First-principles data

EAM (force field) predicts that CoNi3Cu2 (space group P4mm) has an average volume per atom of 11.2 Å3/atom.

MACE-MPA-0 (machine-learned potential) predicts that ZrSnS4 (space group Imma) has an average volume per atom of 24.3 Å3/atom.

MACE-MPA-0 (machine-learned potential) gives tetragonal YNbO4 (space group I41/a) an average volume per atom of 13.0 Å3/atom. Experiment gives YNbO4 (C2/c) a volume of 12.36 Å³/atom (diffraction).

r²SCAN predicts that Heusler ErAu2In has an average volume per atom of 20.8 Å3/atom. Experimentally, ErAu2In (Fm-3m) has a volume of 20.21 Å³/atom (diffraction).

SevenNet-0 (machine-learned potential) gives Cs3PS3 (space group R3m) an average volume per atom of 38.0 Å3/atom.

PET-MAD-S 1.6 (machine-learned potential) gives Ti4Sb4Te3Se (space group C2) an average volume per atom of 23.0 Å3/atom.

r2SCAN+D3(BJ)-ATM predicts that Ag4Sn2Se5 (space group R-3m) has an average volume per atom of 24.9 Å3/atom.

GGA-PBEsol predicts that Hf6Nb6Sn3Si (space group R-3) has an average volume per atom of 19.1 Å3/atom.

r2SCAN+rVV10 predicts that Mo3WCr9 (space group R3m) has an average volume per atom of 12.8 Å3/atom.

GGA-PBEsol predicts that Ag2Al (space group Cm) has an average volume per atom of 16.2 Å3/atom.

HSE06 gives BiSbTe2O7 (space group C2) an average volume per atom of 17.3 Å3/atom.

MACE-MPA-0 (machine-learned potential) predicts that LaSc2In3 (space group P4/mmm) has an average volume per atom of 25.3 Å3/atom.

SevenNet-0 (machine-learned potential) predicts that VRuO3 (space group P-1) has an average volume per atom of 10.6 Å3/atom.

r²SCAN predicts that MgZnMo2O8 (space group P2) has an average volume per atom of 10.9 Å3/atom.

PET-OMat-S (machine-learned potential) gives CeMnFeGe2 (space group I-4m2) an average volume per atom of 17.1 Å3/atom.

optB88-vdW gives MgLi2SiSe4 (space group I-42m) an average volume per atom of 23.9 Å3/atom.

PET-OMat-S (machine-learned potential) gives CsKNaP (space group P-3m1) (remark: doubtful: it relaxed to a cell whose proportions differ from the given one's by over 8%) an average volume per atom of 39.1 Å3/atom.

r2SCAN+rVV10 gives Li2CdCoN2 (space group Cm) (remark: doubtful: a missing or small moment may come from starting with too little spin, or none) an average volume per atom of 11.1 Å3/atom.

r²SCAN gives Cd5HgS3Te2Se (space group Cm) an average volume per atom of 29.1 Å3/atom.

rVV10 predicts that PbGe2Br6 (space group C2/m) has an average volume per atom of 32.1 Å3/atom.

r²SCAN gives NiPtTe10 (space group C2/m) an average volume per atom of 29.5 Å3/atom.

r²SCAN gives FeCo5Al6 (space group Cmmm) an average volume per atom of 11.3 Å3/atom.

r2SCAN+rVV10 gives Y3NiZn2 (space group P2/m) an average volume per atom of 21.0 Å3/atom.

r²SCAN gives Ta2MoWIr6Co6 (space group Imm2) (remark: doubtful: the cells may be in different spin or electronic states, so their differences needn't come from the stated change) an average volume per atom of 13.2 Å3/atom.